Calculated properties

formula & space group & system & theory & result & measured \\
\hline
TiTaNb2N4 & P4/mmm & at 6 GPa & PBEsol & length of lattice vector a 3.055 Å; length of lattice vector c 8.600 Å; volumetric mass density 9.735 g/cm3; mean NN distance 2.121 Å; d_min(N–first shell) 2.102 Å; d_max from N to its first coordination shell 2.198 Å & - \\
Ag3Sb & Pmm2 & +0.8% uniaxial strain along [100] & PBEsol & theoretical energy gap 0.00 eV & unstrained Ag3Sb (phase not stated): band gap 0 eV (metallic, no gap) \\
Sn & Pm-3m & at 0.5 GPa & PBE & V/N 29.2 Å3/atom & Sn (I41/amd) at ambient pressure: volume 27.06 Å³/atom (298 K, diffraction) \\
SiO2 (silica) & Pna2_1, no. 33 & - & PBE+D3(BJ) & electron effective mass m* 0.53 m_e & SiO2 (amorphous): electron mass 0.5 m_e (film, tunnelling effective mass, thermally grown thin oxide, Fowler-Nordheim tunnelling) \\